- FePtPdNi (Pmmm), -3.6% biaxial strain in the (010) plane: PBE volume per atom 13.2 Å³ per atom
- MoSSe (P-6m2): PBE+D3(BJ) volume per atom 18.4 Å³ per atom
- CoCu2 intermetallic (Fm-3m): PBEsol volume per atom 13.4 Å³ per atom
- Al3P2Sb (P3m1): LDA volume per atom 22.6 Å³ per atom
- rocksalt cadmium selenide: LDA volume per atom 21.5 Å³ per atom; vs measured: CdSe (P63mc): volume = 28.05 Å³/atom (diffraction)
- ZrTa3Si4 (zirconium tantalum silicide) (Pmm2): PBEsol volume per atom 16.1 Å³ per atom
- SnSi5C6 (Cm), (001) plane strained biaxially by -3.6%: PBEsol volume per atom 10.6 Å³ per atom
- ordered Hf0.5Ti0.5O2 (P-4m2): PBEsol volume per atom 10.3 Å³ per atom